DFT results

Experimentally, CuCaP (hexagonal, planar Cu-P sheets, P63/mmc) has a band gap of 0.9 eV (film, optical transmission and reflection). According to hybrid DFT (HSE06), CuCaP (#109) has a calculated least direct gap of 0.81 eV, a calculated band gap with spin-orbit coupling of 0.09 eV and a calculated least direct gap with spin-orbit coupling of 0.80 eV. Experimentally, As2S3 (α, orpiment, P21/c) has a formation enthalpy of -85.8 kJ/mol (298.15 K). According to r2SCAN+rVV10, As2S3 (#166) has an energy of formation of -0.1 eV/atom. According to DFT (r2SCAN), PdTi3N (#140) has a plasma frequency of 2.48 eV, a rms Fermi velocity of 2.58 ×10⁵ m/s, a resistivity times mean free path of 23.0 ×10⁻¹⁶ Ω m², a lowest plasma frequency of 1.95 eV, a highest plasma frequency of 3.29 eV and a resistivity times mean free path along best axis of 15.9 ×10⁻¹⁶ Ω m². According to DFT (r2SCAN), Zr10GeBi6 (#162) has an energy of formation of -0.6 eV/atom. According to r2SCAN+U+rVV10, Co(HSeO3)2·2H2O (#14) has a mean Bader charge (Co) of 1.47 e, a mean Bader charge (H) of 0.64 e, a mean Bader charge (Se) of 2.08 e and a mean Bader charge (O) of -1.18 e. At the DFT (r2SCAN) level, Pd9Ge2Bi (#123) shows a states at the Fermi level per eV per atom of its element (Pd 4d) of 0.19, a states at the Fermi level per eV per atom of its element (Ge 4s) of 0.018, a states at the Fermi level per eV per atom of its element (Ge 4p) of 0.26, a states at the Fermi level per eV per atom of its element (Bi 6s) of 0.031 and a states at the Fermi level per eV per atom of its element (Bi 6p) of 0.47. According to r2SCAN + SOC, C13H15O4P (#4) has a valence spin splitting of 0.00 meV and a conduction spin splitting of 0.00 meV. According to r2SCAN+rVV10, PdNTe (#14) has an absorption of a small sphere in water (400 to 700 nm) of 24 μm²/μm³ and an absorption of a small sphere in water (700 to 1350 nm) of 5.1 μm²/μm³.